Calculated properties

cadmium zinc sulfide (CdZnS2) (R3m, rhombohedral) | DFT-LDA | V/N 21.4 A^3/atom
Ba6SiGeO10 (I-42m), +1% biaxial strain in the (110) plane, other dimensions held | DFT (PBEsol) (remark: doubtful) | directionally averaged hole effective mass (harmonic mean) 1.145 mₑ
AgZn5AlSn intermetallic (R3m, rhombohedral) | PET-OMat-S (machine-learned potential) | V/N 18.2 A^3/atom
Hf2S3Se (P3m1, trigonal) | PET-OMAD-S+D3(BJ) (machine-learned potential) | V/N 20.8 A^3/atom
iron boride (Fe2B) (I4/mcm, tetragonal), no spin | DFT-LDA | unit-cell parameter a 4.897 angstrom | unit-cell edge length c 4.063 angstrom | calculated density 8.350 g cm⁻³ | average distance from each atom to its closest neighbor 2.077 angstrom [measured: Fe2B (tetragonal, I4/mcm): a = 5.109 Å, density 7.3 g/cm³]
titanium chromium carbide (TiCrC) (R3m, rhombohedral), on the lattice of TiTaC | DFT (PBEsol) | electronic DOS in a window of about ±0.2 eV centered on the Fermi energy 0.996 states/eV per atom | mean Fermi velocity ⟨vF⟩ 2.120 10⁵ m/s | degree of spin polarisation around EF -0.97 % | largest atomic spin magnetic moment 1.319 Bohr magnetons | unscreened plasma energy averaged over polarisation directions 3.347 eV | Drude ħω_p (ab-plane component) 3.552 eV
tungsten molybdenum sulfide (W3MoS8) (P-6m2, hexagonal), +2.4% biaxial strain in the (0001) plane | DFT (PBE) | CBM effective mass 0.62 mₑ
CP2Sr2Y2 (P-6m2, hexagonal), +3% uniaxial strain along [1-100] | DFT (PBE) | V/N 27.4 A^3/atom
Ta3NbC4 (Cmmm), -1.5% uniaxial strain along [001] | DFT (PBE) | V/N 11.1 A^3/atom
SeTe7W4 (P3m1, trigonal), -1% biaxial strain in the (0001) plane | rev-vdW-DF2 | theoretical band gap 0.65 eV
BGaNP (P3m1, trigonal) | DFT (PBEsol) | V/N 11.7 A^3/atom
La3Pt intermetallic (P6_3/mmc, hexagonal) | DFT (r2SCAN) (remark: doubtful: it includes the strain energy of another functional's geometry) | formation energy per atom -0.45 eV atom⁻¹
LaAu (Pm-3m) | DFT (PBEsol) | stiffness matrix element C44 20.62 GPa | isotropic Poisson ratio (VRH) 0.391 | aggregate compressional wave velocity VP 3.021 km s⁻¹ | polycrystalline transverse sound velocity 1.280 km s⁻¹ | Debye temperature ΘD from the average sound velocity 146.2 K
vanadium tungsten molybdenum telluride (V2WMoTe8) (P-6m2, hexagonal) | rev-vdW-DF2 | V/N 25.2 A^3/atom
A15 GeV3 (Pm-3n, cubic) | DFT (PBE) | calculated density 6.920 g cm⁻³ | average distance from each atom to its closest neighbor 2.453 angstrom | unit-cell parameter a 4.765 angstrom | ⟨d⟩ from the Ge site to its 12 NNs 2.664 angstrom [measured: a = 4.775 Å (diffraction)]
Mo2C (Pbcn), at 2.5 GPa | DFT-LDA | lowest optical phonon frequency at Γ (imaginary shown as negative) 147.0 1/cm